DFT results

SrAgSF in P4/nmm, -3.6% uniaxial strain along [001] by WC => theoretical band gap 1.21 eV
orthorhombic GaB₃As₃Sb in Pmm2, No. 25 by MACE-MPA-0 (machine-learned potential) => lowest optical phonon at the zone centre (negative if imaginary) 80.04 cm⁻¹
NaMgGaO3 in C2/c by DFT-r2SCAN => volume 11.6 Å³/atom
Li6CdO4 in P42/nmc, on the lattice of Li6ZnO4 by DFT-HSE06 => theoretical band gap 4.76 eV
orthorhombic AgCuO in Cmme, No. 67, -1% axial strain in the [001] direction by DFT-PBEsol => lattice constant a 5.941 Å, density 7.110 g/cm³, mean distance to the nearest neighbour 1.908 Å, shortest distance from Cu to its first shell of neighbours 1.810 Å, longest distance from Cu to its first shell of neighbours 1.810 Å, mean transverse strain 0.333 %
Sc3InN4 in R-3m by DFT-r2SCAN => volume 11.8 Å³/atom
TaNb3C4 in P-6m2, +2.4% biaxial strain in the (0001) plane, other dimensions held by CHGNet 0.3.0 (machine-learned potential) => energy relative to the unstrained cell 23.77 meV/atom, mean in-plane stress, positive in tension 11.77 GPa
FeBr3 in R-3, +2.4% biaxial strain in the (0001) plane by LDA+U => largest spin moment on one atom 3.939 μB; vs expt.: unstrained FeBr3 (R-3): ordered moment = 4.9 μB (single crystal, for Fe, 4.8 K, single-crystal neutron diffraction)
trigonal MnNbI₆ in P3̄1m, No. 162 by rev-vdW-DF2 => density 5.392 g/cm³, mean distance to the nearest neighbour 2.804 Å, lattice constant a 7.076 Å, lattice constant c 6.458 Å, mean distance from the I site to its 2 nearest neighbours 2.815 Å
rhombohedral Ni₄AuCuSn₂ in R3̄m, No. 166, (0001) in-plane biaxial strain of +4.5% by DFT-PBE => density of states within about 0.2 eV of the Fermi level 0.633 states/eV per atom, energy relative to the unstrained cell 44.68 meV/atom, mean in-plane stress, positive in tension 10.21 GPa
tetragonal ScSi₂TaO₈ in I4̄m2, No. 119, +1% axial strain in the [001] direction by DFT-PBE => volume 10.7 Å³/atom
tetragonal Au₄MnO₄ in I4̄2m, No. 121, +0.75% axial strain in the [001] direction by MACE-MPA-0 (machine-learned potential) => volume 15.6 Å³/atom
PdNi3 in Cmmm, -0.5% uniaxial strain along [001] by MACE-MPA-0 (machine-learned potential) => volume 12.2 Å³/atom
monoclinic PbSi₂N₄ in Cc, No. 9 by PET-OMAD-S (machine-learned potential) (remark: without LO-TO splitting) => top optical phonon 995 cm-1
B1 InN, under biaxial strain of +1.5% in the (001) plane, other dimensions fixed by SevenNet-0 (machine-learned potential) => energy relative to the unstrained cell 6.254 meV/atom, mean in-plane stress, positive in tension 4.897 GPa
orthorhombic CrNbO₄ in Cmmm, No. 65 by DFT (LDA) => volume 10.4 Å³/atom